First-principles data

CdMn2SnO6 (space group R3) by PBEsol => formation energy per atom -1.5 eV atom⁻¹
Hf2 In1 Mo1 (space group No. 123), under 6 GPa by WC (remark: without LO-TO splitting) => highest Γ-point phonon frequency 206 1/cm
Ti2VSi2Ge (space group Cmmm) by PBEsol+DMFT => max. long-lived d moment (PM state) 0.260 μB, largest unscreened (instantaneous) d-shell local moment 1.843 μB, quasi-particle mass in units of the bare band mass 1.207
Ga1 Hf1 Mo1 (space group No. 129) by PBEsol => mean density of states in a window of roughly ±0.4 eV centred on EF 0.427 states/eV per atom
Al2 Cu1 Ga2 In1 O8 (space group No. 44) by evGW0@r2SCAN (remark: doubtful: a single step from semilocal orbitals may not be sound here) => theoretical band gap 1.1 eV
Ge1 Ir3 (space group No. 140) by LDA => mean density of states in a window of roughly ±0.4 eV centred on EF 0.659 states/eV per atom
Ag3 Au1 Se2 (space group No. 167) by ωB97X => theoretical Eg^dir 5.687 eV; vs experiment: Ag3 Au1 Se2 (I4132): band gap 0.9 eV (powder, diffuse reflectance)
Al1 Mo3 Nb3 Pt1 (space group No. 146) by PBEsol (remark: doubtful) => phonon-limited basal-plane resistivity at room temperature 229.7 uOhm cm, phonon-limited electrical resistivity ρc at room temperature 199.8 uOhm cm, electron-phonon coupling strength λ 1.594, conduction-electron mean free path at room temperature 0.752 nm
Pt2 Sr1 Ti2 (space group No. 139) by r2SCAN => crystal density 9.104 g cm⁻³, mean distance to the closest neighbouring atom 2.738 angstrom, lattice parameter along the a axis 4.432 angstrom, unit-cell parameter c 10.65 angstrom, mean distance d_avg of the 4 nearest atoms from the Ti site 2.568 angstrom
Ti3Cu (space group P4/mmm) by HSE06 => frequency of the lowest Γ-point optical mode (negative values denote imaginary frequencies) 146.4 1/cm
Hg1 K2 Se1 (space group No. 225) by PBEsol => volume per atom 30 A^3/atom
Al3PSb2 (space group P3m1), +1.6% uniaxial strain along [0001] by HSE06 => theoretical band gap 0.9 eV
Hf2 O1 Ti2 (space group No. 164) by PBEsol => frequency of the lowest Γ-point optical mode (negative values denote imaginary frequencies) 74.23 1/cm
Au1 Ni1 Sn2 (space group No. 164) by LDA => volume per atom 19 A^3/atom
Ca1 Sb2 V1 (space group No. 160) by MACE-MPA-0 (machine-learned potential) (remark: doubtful: it relaxed to a cell whose proportions differ from the given one's by over 8%) => frequency of the lowest Γ-point optical mode (negative values denote imaginary frequencies) 97.59 1/cm
scheelite-type CaMoO4 (space group I41/a), -1.5% uniaxial strain along [110] by r2SCAN => frequency of the lowest Γ-point optical mode (negative values denote imaginary frequencies) 111.0 1/cm